compound & space group & system & functional & remark & result & measured \\
\hline
Ag$_5$In$_3$S$_4$ & Cm, monoclinic & - & PBEsol & without LO-TO splitting & maximum zone-center phonon frequency (no LO-TO splitting) 357 cm^-1 & - \\
4H-silicon carbide & - & - & PET-OMat-S (machine-learned potential) & - & volume per atom 10.5 A^3/atom & SiC (R3m): volume 10.35 Å³/atom (diffraction) \\
lanthanum monoselenide (LaSe) & Fm$\bar{3}$m, cubic & at the lattice parameters of LaS & PBE & without LO-TO splitting & maximum zone-center phonon frequency (no LO-TO splitting) 215 cm^-1 & - \\
Sc2Pt8SnSb & R3m & at 3 GPa & PET-OMat-S (machine-learned potential) & - & volume per atom 17.9 A^3/atom & - \\
B2 nickel monoaluminide & Pm$\bar{3}$m, cubic & under an applied pressure of 8 GPa & SCAN & - & average DOS within approximately ±0.2 eV of the Fermi level 0.375 states/eV per atom; Fermi velocity averaged over the Fermi surface 7.891 10⁵ m/s & - \\
MgZn3O4 & P3m1 & -1.2% biaxial strain in the (0001) plane & PBE & without LO-TO splitting & maximum zone-center phonon frequency (no LO-TO splitting) 583 cm^-1 & - \\
GaTlCo$_4$Re$_2$ & R$\bar{3}$m, rhombohedral & - & PET-OMat-S (machine-learned potential) & not the ground state & single-crystal elastic constant C44 48.10 GPa & - \\
W$_3$Nb$_2$ & Fmmm, orthorhombic & - & PBEsol & - & average DOS within approximately ±0.2 eV of the Fermi level 0.501 states/eV per atom & - \\
Cs2SiCl2F4 & I4/mmm & - & PBEsol & - & volume per atom 22.4 A^3/atom & - \\
TiWCN & P$\bar{3}$m1, trigonal & +1.5% biaxial strain parallel to (0001) & PBEsol & - & strain perpendicular to the (0001) plane -1.075 % & - \\
V$_4$HfN$_5$ & Immm, orthorhombic & - & GFN1-xTB (tight binding) & - & lowest optical phonon frequency at Γ (imaginary shown as negative) 65.29 cm^-1 & - \\
chalcopyrite magnesium silicon phosphide & - & under uniaxial strain of +0.8% in the [001] direction & PBEsol & - & lattice constant a 5.718 Å; unit-cell parameter c 10.16 Å; volumetric mass density 2.287 g/cc; average nearest-neighbor distance ⟨d$_{NN}$⟩ 2.323 Å; shortest P–neighbor distance in the first coordination shell 2.250 Å; longest P bond length in the first coordination shell 2.250 Å & unstrained MgSiP2 (chalcopyrite, I-42d): a = 5.718 Å (298 K), density 2.3 g/cm³ (298 K, X-ray) \\
YScN$_2$ & P4/mmm, tetragonal & at the lattice parameters of ScInN$_2$ & LDA & doubtful & average DOS within approximately ±0.2 eV of the Fermi level 0.036 states/eV per atom & - \\
YTaO4 & P-4m2 & - & WC & - & computed E$_g$ 2.36 eV & YTaO4 (phase not stated): optical gap 5.0 eV (luminescence excitation spectrum) \\
HfW2CrN2 & P4mm & - & SevenNet-0 (machine-learned potential) & - & volume per atom 11.7 A^3/atom & - \\
Pb$_4$S$_2$SeTe & R3m, rhombohedral & - & r2SCAN & doubtful & hole eff. mass (directional harmonic avg.) 0.157 m₀ & - \\
L12 Ir$_3$Nb & - & - & PET-OMat-S (machine-learned potential) & - & shear modulus (VRH average) 191.0 GPa; E$_{VRH}$ 469.9 GPa; single-crystal elastic constant C11 475.1 GPa; single-crystal elastic constant C12 197.9 GPa; single-crystal elastic constant C44 236.7 GPa & - \\
magnesium antimonide (Mg$_3$Sb$_2$) & P$\bar{3}$m1, trigonal & at the lattice parameters of Mg$_3$Bi$_2$ & PBEsol & - & average nearest-neighbor distance ⟨d$_{NN}$⟩ 2.931 Å; mean distance between the antimony site and the 7 closest atoms 3.012 Å & - \\
HfZrSe4 & P-4m2 & at 1 GPa & WC & - & volume per atom 23.2 A^3/atom & - \\
GeSi$_2$O$_6$ & C222, orthorhombic & under uniaxial strain of +0.5% in the [010] direction & PBEsol & - & volume per atom 14.7 A^3/atom & - \\
SnGeSeTe & Pmn2$_1$, orthorhombic & +1.5% [100] uniaxial strain, lateral dimensions fixed & HSE06@PBE & - & computed E$_g$ 0.75 eV & - \\
Mo3S4Te2 & - & sheet & PBEsol & doubtful & ionization potential (IP) 4.90 eV & - \\
NbHfSi & Pnma, orthorhombic & - & PBE & - & volumetric mass density 9.320 g/cc; average nearest-neighbor distance ⟨d$_{NN}$⟩ 2.657 Å; lattice constant a 6.988 Å; b-axis lattice constant 3.616 Å; unit-cell parameter c 8.447 Å; mean distance between the niobium site and the 6 closest atoms 2.692 Å & - \\
Cr$_4$CaCoO$_8$ & F$\bar{4}$3m, cubic & - & PBEsol & not the ground state & net magnetization 1.07 Bohr magnetons per atom & - \\
Zr2Si & I4/mcm & - & PBEsol & - & c-axis resistivity scaling figure of merit (ρ$_{0λ}$) 12.30 10⁻¹⁶ Ω m² & - \\
NiLa$_2$Si$_6$ & Amm2, orthorhombic & - & PBE & - & average DOS within approximately ±0.2 eV of the Fermi level 0.356 states/eV per atom & - \\
ordered MoSe$_{1.5}$Te$_{0.5}$ & P3m1, trigonal & +0.8% biaxial strain parallel to (0001) & PBEsol0 & - & computed smallest direct gap 2.184 eV & MoSe1.5Te0.5 (alloy, P63/mmc): optical gap 1.42 eV (1 layer, photoluminescence peak) \\
NbHfGe$_2$O$_8$ & I$\bar{4}$m2, tetragonal & - & LDA & - & volume per atom 11.4 A^3/atom & - \\
hexagonal-diamond germanium & - & - & PBEsol & - & lattice constant a 4.007 Å; unit-cell parameter c 6.601 Å; volumetric mass density 5.255 g/cc; average nearest-neighbor distance ⟨d$_{NN}$⟩ 2.458 Å; shortest Ge–neighbor distance in the first coordination shell 2.458 Å; longest Ge bond length in the first coordination shell 2.472 Å & Ge (P63/mmc): a = 3.986, c = 6.577 Å (nanostructure, synchrotron X-ray diffraction); Ge (α, Fd-3m): density 5.32 g/cm³ \\
CSi$_7$ & R3m, rhombohedral & - & r2SCAN & - & formation energy from the elements 0.22 eV per atom & - \\
Cu$_3$Co$_3$Sb$_2$ & P$\bar{4}$m2, tetragonal & - & MACE-MPA-0 (machine-learned potential) & - & single-crystal elastic constant C44 60.28 GPa & - \\
Zr5TaC4 & P3m1 & at 3 GPa & PBE & - & volume per atom 15.1 A^3/atom & - \\